Computed values

Task: estimate the GGA-PBEsol result for potassium tritelluride (K2Te3) in Pnma, no. 62.
Answer: V/N 36 Å^3/atom
In the lab, it shows a volume of 37.70 Å³/atom (diffraction).

Q: What does r²SCAN give for Ag in R-3m?
A: The V/N is 17 Å^3/atom.
When Ag (Fm-3m) is measured, the volume is 16.87 Å³/atom (diffraction).